Computed values

Al4In4SbAs7 in R3m by PET-MAD-S 1.6 (machine-learned potential) -> heat of formation -0.43 eV per atom
wolframite-type MoNiO4, -3% biaxial strain in the (001) plane by DFT-HSE06 (remark: not the ground state) -> largest atomic spin magnetic moment 1.726 μB, strain energy 17.65 meV atom⁻¹, average in-plane stress (σxx + σyy)/2 (tensile > 0) -9.269 GPa [experiment: unstrained MoNiO4 (C2/m): ordered moment = 1.62 μB (for Ni, 1.5 K, neutron powder diffraction)]
Ge5Si in Imm2 by DFT-r2SCAN -> volume per atom 22.3 A^3/atom
GaHg2CuTe4 in I-42m by DFT-HSE06 -> heat of formation -0.34 eV per atom
Al3N2As in I-4m2, on the lattice of Al3N2P by HISS (remark: doubtful) -> calculated bandgap energy 0.54 eV
Si3Se4 in Pbam, +1.6% uniaxial strain along [010], other dimensions held by DFT-r2SCAN (remark: doubtful: a control may not isolate what it is meant to, or may not be quite as described; without LO-TO splitting) -> top zone-centre optical mode 382 cm^-1
CrB-type YGe in Cmcm, +1.2% shear strain between [010] and [100] by DFT-r2SCAN (remark: without LO-TO splitting) -> top zone-centre optical mode 207 cm^-1
Fe2NiTe3 in R-3c by PBEsol+DMFT -> highest long-lived on-site d-electron moment in the paramagnetic (PM) phase 0.670 μB, maximum short-time (τ = 0) d-shell moment 1.812 μB, quasiparticle mass renormalisation 1.719
InLuY2Mg2 in P-3m1, +1.5% biaxial strain in the (0001) plane by DFT-r2SCAN -> lattice parameter along the a axis 5.379 Å, length of lattice vector c 6.472 Å, density 5.287 g/cm^3, mean distance to the closest neighbouring atom 3.165 Å, distance from magnesium to the closest atom in its first coordination shell 3.130 Å, d_max from Mg to its first coordination shell 3.820 Å
NbWTa2P4 in P-6m2 by rSCAN (remark: doubtful: it includes the strain energy of another functional's geometry) -> heat of formation -0.92 eV per atom
CuNi4Y in F-43m by SevenNet-0 (machine-learned potential) -> softest optical mode frequency at q = 0 (negative if unstable) 91.78 cm^-1
NbHfP in P-62m by DFT-r2SCAN -> density 10.02 g/cm^3, mean distance to the closest neighbouring atom 2.626 Å, lattice parameter along the a axis 7.029 Å, length of lattice vector c 3.512 Å, ⟨d⟩ from the Nb site to its 12 NNs 2.889 Å